* ZrTiB4 in P6/mmm: HSEsol+SOC computed bandgap 0.00 eV
* HfTe in P-6m2: rev-vdW-DF2 computed bandgap 0.00 eV
* Ga2TeS in R3m, at 4 GPa: LDA computed bandgap 0.29 eV
* Ge3SnO8 in C2/m: HSE06 computed bandgap 3.26 eV
* wurtzite magnesium selenide in P6_3mc, -0.75% uniaxial strain parallel to [11-20]: DD-PBE0 computed bandgap 4.10 eV [observed: unstrained MgSe (zincblende, F-43m): band gap 4.0 eV]
* Ta2PtPd in Amm2: HISS computed bandgap 0.00 eV
* In2GaAlSb2P2 in P1: r2SCAN computed bandgap 1.03 eV
* ZnLaSn in P4/nmm: HISS+SOC computed bandgap 0.00 eV
* double perovskite tricalcium tungstate: HSE06 computed bandgap 4.70 eV [observed: band gap 3.6 eV (powder, diffuse reflectance)]
* BiInSb2S6 in R3m: LDA computed bandgap 0.27 eV
* SrCaCd2Sn2 in P3m1, constrained to the SrCaZn2Sn2 lattice: HSE06 (remark: doubtful: it relaxed to a cell whose proportions differ from the given one's by over 8%) computed bandgap 0.00 eV
* Rb2KTlI4 in P2/m, +2.4% uniaxial strain parallel to [100]: DD-r2SCANH computed bandgap 5.60 eV
* GeSi3C4 in P-4m2, -1.5% uniaxial strain along [001]: LDA+SOC computed bandgap 1.39 eV
* PtNiAl2 in Cm: HSEsol computed bandgap 0.00 eV
* Pb3SnS4 in R-3m: vdW-DF-cx computed bandgap 0.00 eV
* cobalt phosphoselenide (CoPSe) in P2_13: DD-r2SCANH computed bandgap 1.39 eV
* Mg2AuGaSe4 in I-42m, at 4 GPa: MN15 computed bandgap 3.54 eV
* LaPdCuZn in R3m, (11-20) in-plane biaxial strain of -3.6%, no out-of-plane cell relaxation: HISS computed bandgap 0.00 eV
* coesite (SiO2) in C2/c, +1.2% biaxial strain in the (100) plane: HSE06 computed bandgap 7.63 eV [observed: unstrained SiO2 (phase not stated): band gap 9.0 eV (300 K)]
* CaYAgGa in F-43m: HSE06 computed bandgap 0.00 eV
* double perovskite NaLa2TaO6, (010) biaxial strain, ε = -0.8%: HSE12s+SOC computed bandgap 5.97 eV
* Cd4Zn2Se3STe2 in C2: HSE06 computed bandgap 1.38 eV
* Mo4S5Se3 in Cm: HSE06+D3(BJ) computed bandgap 1.31 eV
* RbYS2 in P6_3/mmc, (10-10) biaxial strain, ε = +1.5%: r2SCAN50+SOC computed bandgap 5.79 eV [observed: RbYS2 (R-3m): band gap 4.04 eV (doped, band edge in photoluminescence excitation)]